{"formula": "MgFBr", "sg": "P6_3/mmc", "case": "uniaxially strained by +1.2% along [1-100]", "xc": "LAK", "average electron effective mass [m_e]": 0.39}
{"formula": "Ba2CoSe2O6Cl2", "sg": "Pnnm", "case": "uniaxially strained by -1.5% along [010]", "xc": "DFT (PBEsol)", "remark": "doubtful", "average electron effective mass [m_e]": 5.49}
{"formula": "ordered Sn0.25Ge0.75Se", "sg": "Pm", "xc": "DFT-LDA", "average electron effective mass [m_e]": 0.21}
{"formula": "ScB5N6", "sg": "P-62m", "xc": "DFT-LDA", "average electron effective mass [m_e]": 0.64}
{"formula": "Sn3Zn2CdS3Se3", "sg": "P31m", "xc": "r2SCAN meta-GGA", "average electron effective mass [m_e]": 0.43}
{"formula": "ordered Sc0.5In0.5N", "sg": "R-3m", "xc": "RPBE", "average electron effective mass [m_e]": 0.74}
{"formula": "α-Ga2O3", "sg": "R-3c", "xc": "MS2", "average electron effective mass [m_e]": 0.22, "experimental value": "Ga2O3 (alpha (corundum, rhombohedral), R-3c): electron mass 0.316 m_e (film, along c, infrared ellipsometry)"}
{"formula": "CuInBr4", "sg": "P2/m", "xc": "DFT-LDA", "remark": "doubtful: the gap is so narrow that the bands may be inverted", "average electron effective mass [m_e]": 0.38}
{"formula": "ordered LiCl0.5I0.5", "sg": "Amm2", "case": "in the In2ClI lattice", "xc": "rev-vdW-DF2", "average electron effective mass [m_e]": 0.42}
{"formula": "ScSi2TaO8", "sg": "I-4m2", "xc": "DFT (PBE)", "average electron effective mass [m_e]": 1.82}
{"formula": "MgCl2", "sg": "P4_2/mnm", "case": "(001) biaxial strain, ε = -1%", "xc": "DFT (PBE)", "average electron effective mass [m_e]": 0.37}
{"formula": "Be3ZnO4", "sg": "Amm2", "xc": "DFT (PBEsol)", "average electron effective mass [m_e]": 0.47}
{"formula": "ordered PbZr0.5Ti0.5O3", "sg": "P4mm", "case": "(100) biaxial strain, ε = -1%", "xc": "rev-vdW-DF2", "remark": "doubtful", "average electron effective mass [m_e]": 0.47}
{"formula": "CsCl-type TlBr", "case": "in the TlI lattice", "xc": "DFT (PBEsol)", "average electron effective mass [m_e]": 0.23, "experimental value": "unstrained TlBr (Pm-3m): electron mass 0.52 m_e (polaron mass, cyclotron resonance)"}
{"formula": "Y2GeO5", "sg": "C2/c", "case": "(100) biaxial strain, ε = -1.2%", "xc": "DFT (PBEsol)", "average electron effective mass [m_e]": 0.46}
{"formula": "ordered Cd0.5Zn0.5Te", "sg": "P3m1", "case": "ε_biax = +1.5% in the (0001) plane, all other strains zero", "xc": "mBJ", "average electron effective mass [m_e]": 0.15}
{"formula": "ZrCl4", "sg": "P2/c", "case": "[010], [001] shear strain component = +2.25%", "xc": "DFT-LDA", "average electron effective mass [m_e]": 2.14}
{"formula": "PbGe3Si2N8", "sg": "Pm", "case": "uniaxially strained by -2.4% along [010]", "xc": "DFT (PBE)", "average electron effective mass [m_e]": 0.34}
{"formula": "Ba3SrTa2O9", "sg": "P-3m1", "xc": "DFT (PBEsol)", "average electron effective mass [m_e]": 0.68}
{"formula": "AlNO4", "sg": "P3_221", "xc": "DFT (PBE)", "average electron effective mass [m_e]": 0.58}
{"formula": "ordered AlTa0.5Nb0.5O4", "sg": "Cm", "xc": "WC", "average electron effective mass [m_e]": 1.43}
{"formula": "GeSi2N4", "sg": "Cc", "case": "-2% biaxial strain in the (001) plane", "xc": "GFN1-xTB (tight binding)", "average electron effective mass [m_e]": 0.72}
{"formula": "HfSiO4", "sg": "Cmmm", "case": "[010], [100] shear strain component = +4.5%", "xc": "WC", "average electron effective mass [m_e]": 0.54}
{"formula": "CsKHCl", "sg": "P4mm", "case": "uniaxially strained by +1.2% along [001]", "xc": "DFT (PBEsol)", "average electron effective mass [m_e]": 0.86}
{"formula": "ordered AlIn0.5Ga0.5O3", "sg": "R3", "case": "(0001) biaxial strain, ε = +2%", "xc": "SCAN", "average electron effective mass [m_e]": 0.30}
{"formula": "Cs2PtI6", "sg": "Fm-3m", "xc": "GLLB-SC", "average electron effective mass [m_e]": 0.41}
{"formula": "Ga5AlN6", "sg": "Cm", "case": "ε_biax = +3% in the (001) plane, all other strains zero", "xc": "DFT (PBE)", "average electron effective mass [m_e]": 0.15}
{"formula": "InGa4YN6", "sg": "P3m1", "case": "ε_biax = -1.5% in the (0001) plane, all other strains zero", "xc": "DFT (PBEsol)", "average electron effective mass [m_e]": 0.16}
{"formula": "K4CuAgP2", "sg": "C2/m", "case": "(100) biaxial strain, ε = +1.5%", "xc": "DFT (PBE)", "average electron effective mass [m_e]": 0.41}
{"formula": "YSc2GaN4", "sg": "P4/mmm", "case": "(001) biaxial strain, ε = -0.75%", "xc": "DFT (PBE)", "remark": "doubtful: the gap is so narrow that the bands may be inverted", "average electron effective mass [m_e]": 0.21}
{"formula": "ZnPbS2", "sg": "P-6m2", "xc": "rev-vdW-DF2", "remark": "doubtful", "average electron effective mass [m_e]": 0.22}
{"formula": "Cd3ZnS2Se2", "sg": "Pm", "case": "+2.4% biaxial strain in the (001) plane", "xc": "DFT (PBEsol)", "average electron effective mass [m_e]": 0.08}